First-principles data

Task: estimate the LDA result for a neutral Li vacancy in Li2TiF6 (P-31m) (27-atom cell).
Answer: total magnetic moment per cell 0.999 μB and highest spin moment of any atom 0.116 μB

Task: estimate the PET-OMat-S (machine-learned potential) result for a (010) slab of FeNbGe (Pnma, orthorhombic) (5.7 Å thick).
Answer: surface energy per unit area 2.16 J/m2

Task: estimate the vdW-DF-cx result for a two-dimensional crystal of GaS$_2$ (P$\bar{1}$, triclinic) (3 layers thick).
Answer: hole conductivity effective mass (directional harmonic mean) 2.212 mₑ

Task: estimate the LDA result for $\mathrm{Va_{S}}^{0}$ (next to 2 In and 2 Sc) in In$_2$ScS$_4$ (Imma, orthorhombic) (28-atom supercell, referenced to the pure elements) (remark: doubtful: it includes the strain energy of another functional's geometry).
Answer: defect formation enthalpy ΔH$_f$ 2.32 eV

Task: estimate the HISS result for a (100) slab of Fe$_3$N$_2$ (Pnma, orthorhombic) (11.4 Å thick).
Answer: theoretical VBM–CBM gap 0.00 eV

Task: estimate the GGA-PBEsol result for $\mathrm{Cl_{Se}}$ (next to 1 Mg, 3 Pb and 2 Sn) in SnPb$_2$MgSe$_4$ (P$\bar{1}$, triclinic) (on 1 of 16 sublattice sites).
Answer: substitutional energy -0.10 eV

Q: What does r²SCAN give for VNaCs$_2$O$_4$ (P2$_1$/m, monoclinic)?
A: The V/N is 19.4 Å³ per atom.
Experiment gives it a volume of 20.14 Å³/atom (diffraction).

Q: What does HSE give for CuBSTe (I2$_1$2$_1$2$_1$, orthorhombic)?
A: The K$_0$ is 82 GPa.

Q: What does r²SCAN give for V$_8$Ta$_3$Ti (P3m1, trigonal)?
A: The cell parameter a is 5.056 Å and the cell parameter along the c axis is 8.040 Å.

Task: estimate the GGA-PBEsol result for B₂CCo₂Tm (I4/mmm).
Answer: cell parameter a 3.460 Å, cell parameter along the c axis 10.29 Å, ρ 8.642 g/cm^3, average nearest-neighbor distance 1.835 Å and minimum atomic pair distance r$_{min}$ 1.496 Å
Experimentally, it has a = 3.473, c = 10.647 Å (298 K).

Task: estimate the HSE result for Zr3Ti2NbN6 (P3m1).
Answer: D(E) averaged from about 0.4 eV below to about 0.4 eV above E$_F$ 0.309 states/eV per atom, G$_{VRH}$ 170.3 GPa, E$_{Hill}$ 427.6 GPa, elastic constant C$_{11}$ 495.2 GPa, elastic constant C$_{12}$ 159.6 GPa and elastic constant C$_{13}$ 206.3 GPa

Q: What does HSE give for $\mathrm{Se_{i}}^{0}$ in ZrAg$_2$Rb$_2$Se$_2$Te$_2$ (C2, monoclinic) (36-atom supercell, referenced to the pure elements)?
A: The defect formation enthalpy ΔH$_f$ is 0.39 eV.

Q: What does r²SCAN give for vanadium substituting for Ti in ilmenite nickel titanium oxide (R$\bar{3}$, rhombohedral) (on 1 of 8 sublattice sites) (remark: not the ground state; doubtful)?
A: The highest spin moment of any atom is 1.656 μB.

Task: estimate the GGA-PBEsol result for a (010) slab of CdMg$_2$O$_3$ (Cc, monoclinic) (5.0 Å thick).
Answer: surface energy per unit area 1.18 J/m2

Q: What does GGA-PBEsol give for a (100) slab of MoTi (Pmmn, orthorhombic) (8.9 Å thick)?
A: The D(E) averaged from about 0.2 eV below to about 0.2 eV above E$_F$ is 1.437 states/eV per atom.

Task: estimate the SevenNet-l3i5 (machine-learned potential) result for $\mathrm{Te_{Sb}}$ (site 3 of 3) in ordered In$_{0.5}$Ga$_{0.5}$As$_{0.25}$Sb$_{0.75}$ (Pm, monoclinic) (on 1 of 12 sublattice sites).
Answer: substitutional energy -0.36 eV

Q: What does HSE give for $\mathrm{Sc_{Ga}}$ in rock-salt gallium(III) nitride (Fm$\bar{3}$m, cubic) (on 1 of 16 sublattice sites)?
A: The substitutional energy is -3.84 eV.

Task: estimate the SCAN+rVV10 result for the (100) surface of CaFeSn3 (I4mm) (4.7 Å film) (remark: doubtful).
Answer: vacuum work function 4.15 eV

Q: What does rVV10 give for a 2D form of monoclinic Ga₃TeSeS (No. 8) (1L nanosheet) (remark: doubtful)?
A: The electron affinity χ is 4.18 eV.

Q: What does HSE12s+SOC give for InCu$_2$LaO$_4$ (P$\bar{3}$m1, trigonal)?
A: The theoretical VBM–CBM gap is 1.79 eV.

Task: estimate the LDA result for $\mathrm{Va_{N}}^{0}$ in Ni$_2$LaGeN (C2/c, monoclinic) (30-atom supercell, referenced to the pure elements) (remark: doubtful: it includes the strain energy of another functional's geometry).
Answer: defect formation enthalpy ΔH$_f$ 1.86 eV

Task: estimate the HSE result for $\mathrm{Cu_{Cd}}$ in ordered Mg$_{0.25}$Cd$_{0.25}$Hg$_{0.5}$Se (I$\bar{4}$2m, tetragonal) (on 1 of 4 sublattice sites) (remark: doubtful: it includes the strain energy of another functional's geometry).
Answer: substitutional energy 1.95 eV

Q: What does BEEF-vdW give for PuOF (P4/nmm)?
A: The highest spin moment of any atom is 4.995 μB.

Q: What does r²SCAN give for a (110) surface slab of AuPdLaCa (approx. thickness 10 Å, Ag instead of the outermost Au)?
A: The D(E) averaged from about 0.2 eV below to about 0.2 eV above E$_F$ is 0.789 states/eV per atom.

Task: estimate the r2SCAN+SOC result for a (110) slab of Sn$_2$InAg (P4/mmm, tetragonal) (11.7 Å thick).
Answer: vacuum work function 4.19 eV

Q: What does r²SCAN give for the (10-10) surface of Ti2CoGa3 (P63/mmc) (8.7 Å film)?
A: The average nearest-neighbor distance is 2.561 Å, the film thickness t from the outermost nuclear positions is 7.627 Å and the minimum atomic pair distance r$_{min}$ is 2.426 Å.

Q: What does evGW0@PBEsol give for $\mathrm{Sc_{Y}}^{0}$ (site 1 of 2) in InSc$_2$Y$_3$N$_6$ (P2/m, monoclinic) (24 atoms per supercell)?
A: The theoretical largest eigenvalue gap in the neighborhood of the Fermi level is 1.302 eV and the theoretical E$_{gap}$ (HOMO-LUMO) is 1.302 eV.

Q: What does GGA-PBEsol give for ordered PuSe$_{0.25}$S$_{0.75}$ (Pm$\bar{3}$m, cubic)?
A: The cell parameter a is 5.582 Å.

Task: estimate the HSE result for a (10$\bar{1}$0) slab of BiAgCa (P6$_3$mc, hexagonal) (4.2 Å thick).
Answer: theoretical minimum vertical band gap 0.906 eV

Q: What does r²SCAN give for $\mathrm{O_{i}}^{0}$ in Mg$_3$CaO$_4$ (Pmmm, orthorhombic) (32-atom supercell, referenced to the pure elements)?
A: The defect formation enthalpy ΔH$_f$ is 0.74 eV.

Task: estimate the HSE result for Sb substituting for Zn in Ti2ZnN (P63/mmc) (1 in 8).
Answer: substitutional energy -1.16 eV

Q: What does OFR2 give for $\mathrm{Ag_{Na}}$ in NaRbS (P4/nmm, tetragonal) (on 1 of 8 sublattice sites)?
A: The theoretical largest eigenvalue gap in the neighborhood of the Fermi level is 2.243 eV and the theoretical E$_{gap}$ (HOMO-LUMO) is 2.243 eV.